{"compound": "CO2", "space_group": "R-3m", "system": "at a pressure of 0.5 GPa", "method": "PBEsol+D4", "volume [Å³ per atom]": 14.1, "experimental value": "CO2 (Pa-3) at ambient pressure: volume = 14.82 Å³/atom (150 K, diffraction)"}
{"compound": "half-Heusler HfIrSb", "space_group": "F-43m", "method": "optPBE-vdW", "volume [Å³ per atom]": 21.4}
{"compound": "Ni3Co", "space_group": "I4/mmm", "method": "PET-OMat-S (machine-learned potential)", "volume [Å³ per atom]": 10.8}
{"compound": "KPH", "space_group": "P1", "method": "HSE06", "remark": "doubtful: two programs disagree under PBEsol", "volume [Å³ per atom]": 26.0}
{"compound": "Sr4AuZn3", "space_group": "Pmm2", "system": "-1% biaxial strain in the (001) plane", "method": "vdW-DF-C09", "volume [Å³ per atom]": 28.7}
{"compound": "HgSbAs", "space_group": "P3m1", "method": "r2SCAN+D3(BJ)", "volume [Å³ per atom]": 25.7}
{"compound": "PbZr3C", "space_group": "Cmcm", "method": "PET-OMat-S (machine-learned potential)", "volume [Å³ per atom]": 19.6}
{"compound": "Ga4V5", "space_group": "I4/mmm", "system": "biaxially strained by +0.75% in the (001) plane", "method": "PBEsol", "volume [Å³ per atom]": 14.0}
{"compound": "HfTeSe4", "space_group": "P2/m", "method": "r2SCAN+rVV10", "volume [Å³ per atom]": 26.8}
{"compound": "InAg6Ba2", "space_group": "P-3m1", "method": "PBEsol", "volume [Å³ per atom]": 23.8}
{"compound": "SnGaLiSe4", "space_group": "Ama2", "method": "PBEsol", "volume [Å³ per atom]": 25.6}
{"compound": "BiLaO4", "space_group": "C2/c", "system": "under uniaxial strain of +0.5% in the [010] direction", "method": "PBEsol", "volume [Å³ per atom]": 14.7}
{"compound": "Al2AgCo", "space_group": "Fm-3m", "method": "EAM (force field)", "volume [Å³ per atom]": 15.8}
{"compound": "MnCuRbTe2", "space_group": "I-4m2", "system": "under uniaxial strain of -2.4% in the [001] direction", "method": "MACE-MPA-0 (machine-learned potential)", "volume [Å³ per atom]": 29.4}
{"compound": "C26H16", "space_group": "P-1", "system": "at a pressure of 2 GPa", "method": "r2SCAN+D3(BJ)", "volume [Å³ per atom]": 8.0, "experimental value": "C26H16 (P-1) at ambient pressure: volume = 9.36 Å³/atom (123 K, diffraction)"}
{"compound": "Al6Mn2YLa", "space_group": "Fm-3m", "method": "r2SCAN", "volume [Å³ per atom]": 19.0}
{"compound": "Zn5NiTi2", "space_group": "I4/mmm", "system": "biaxially strained by +1% in the (110) plane", "method": "PBEsol", "volume [Å³ per atom]": 13.7}
{"compound": "antiperovskite CuCo3N", "method": "rSCAN", "volume [Å³ per atom]": 10.3}
{"compound": "CdPbTe2", "space_group": "P3m1", "method": "MACE-MPA-0 (machine-learned potential)", "volume [Å³ per atom]": 42.5}
{"compound": "L21 Fe2TiGe", "method": "PBEsol", "volume [Å³ per atom]": 11.7}
{"compound": "Al3Cu3Ru", "space_group": "R3m", "method": "PET-MAD-S 1.6 (machine-learned potential)", "volume [Å³ per atom]": 13.4}
{"compound": "Ag6PO5Br", "space_group": "F-43m", "method": "r2SCAN", "volume [Å³ per atom]": 16.4}
{"compound": "Y3ScAl4O12", "space_group": "Pm", "method": "HSE06", "volume [Å³ per atom]": 9.9}
{"compound": "Au5FCl4", "space_group": "I4/mmm", "method": "PBEsol", "volume [Å³ per atom]": 27.4}
{"compound": "Al5GaP4As2", "space_group": "Cm", "system": "biaxially strained by +1% in the (001) plane", "method": "PBEsol", "volume [Å³ per atom]": 21.4}
{"compound": "Ge2Te3", "space_group": "P-31m", "system": "under uniaxial strain of +1% in the [0001] direction", "method": "r2SCAN+rVV10", "volume [Å³ per atom]": 29.8}
{"compound": "BiTl2SbO8", "space_group": "Immm", "method": "MS1", "volume [Å³ per atom]": 14.1}
{"compound": "Zn6MgS6Se", "space_group": "R3m", "system": "at a pressure of 1.5 GPa", "method": "r2SCAN", "volume [Å³ per atom]": 20.0}
{"compound": "ZnSnCd3Se5", "space_group": "R3m", "method": "r2SCAN", "volume [Å³ per atom]": 22.9}
{"compound": "In8P4As3Sb", "space_group": "P3m1", "method": "PBEsol", "volume [Å³ per atom]": 27.5}
{"compound": "CrCsSe2", "space_group": "R-3m", "method": "r2SCAN", "volume [Å³ per atom]": 26.5}
{"compound": "Ti2ZrC3", "space_group": "Immm", "method": "r2SCAN", "volume [Å³ per atom]": 11.2}